DFT results

formula	symmetry	system	theory	remark	theoretical energy gap [eV]	measured
half-Heusler ScPtSb	-	-3% biaxial strain in the (110) plane, other dimensions held	TASK	-	0.78	-
InAl2NP2	I-4m2	-4.5% uniaxial strain along [001]	TPSSh	-	1.33	-
Mo2VSi3	Amm2	-	HSE	-	0.00	-
HfTe	P-6m2	at 8 GPa	HSE	-	0.00	-
Ag2ZnSiO4	Pc	+1% uniaxial strain along [001], other dimensions held	HSE	-	2.23	-
rhombohedral germanium telluride	-	+0.5% biaxial strain in the (0001) plane	HSE	-	0.81	unstrained GeTe (R3m): optical gap = 0.5 eV
Mn2Pt3Cu	P4/mmm	-	PBEsol+DMFT	-	0.00	-
SnPb2O4	P1	+1.5% biaxial strain in the (001) plane	rVV10	-	1.64	-
TaRuAl	Cmcm	-	r²SCAN	-	0.00	-
nickel(II) telluride (NiTe)	Cmcm	-	PBEsol+DMFT	-	0.00	-
AlBiO3	C2/m	-	sX-LDA	-	3.37	-
ReFeCo	P3m1	-	GGA-PBEsol	-	0.00	-
SrCaZnBi2	Cmc2_1	-	r²SCAN	-	0.32	-
Cu4SiGeS6	Cm	-	B1WC	doubtful	0.79	-
HfTaW2C4	Cmmm	-	MS0	-	0.00	-
CrCoGe	P6_3/mmc	-	HISS	doubtful: it relaxed to a cell whose proportions differ from the given one's by over 8%	0.00	-
BeZnS2	Cm	-	r²SCAN	-	3.49	-
Ni2CuGa	P4/mmm	+4.5% shear strain between [110] and [001]	WC	-	0.00	-
Cs2KZrOH5	I4mm	-	HSE	-	3.07	-
HfTi2V6Mn3	Immm	-3.6% biaxial strain in the (001) plane	HSE	-	0.00	-
Cs2RbScF6	Fm-3m	on the lattice of Cs2RbAlF6	vdW-DF-cx	-	7.42	-
Hg3S2Se	P6_3mc	-	BEEF-vdW	-	0.00	-
GaAlS3	Cc	-	B1WC	-	3.30	-
Ge5Si	I-4m2	+1.6% biaxial strain in the (001) plane, other dimensions held	GGA-PBEsol	doubtful: the gap is so narrow that the bands may be crossed or inverted	0.12	-
perovskite YRuO3	-	+2.4% biaxial strain in the (010) plane	HSE	doubtful	1.49	unstrained YRuO3 (Pnma): band gap = 0.07 eV (temperature dependence of resistivity)
C15 TaV2	Fd-3m	-	r2SCAN+SOC	-	0.00	band gap = 0 eV (C-15, a metal, no gap)
3R-silver indium oxide	-	+0.8% biaxial strain in the (11-20) plane	M08-SO	doubtful: the step to a band edge, which was taken from another method's bands, may not hold here	4.40	unstrained AgInO2 (3-layer polytype, R-3m): band gap = 2.05 eV (powder, diffuse reflectance)
C15 NbCr2	-	+1.5% biaxial strain in the (001) plane	HSE	-	0.00	-
zinc oxide (ZnO)	P3m1	-	LDA	-	0.66	ZnO (phase not stated): band gap = 3.2 eV (near room temperature)
MgZnS2	I-42d	-	WC	-	2.58	-
IrAl7	Pmmm	-	r²SCAN	-	0.00	-
HfZr3Se6Te2	P3m1	-1.5% biaxial strain in the (0001) plane	HSE06+D3(BJ)	-	0.00	-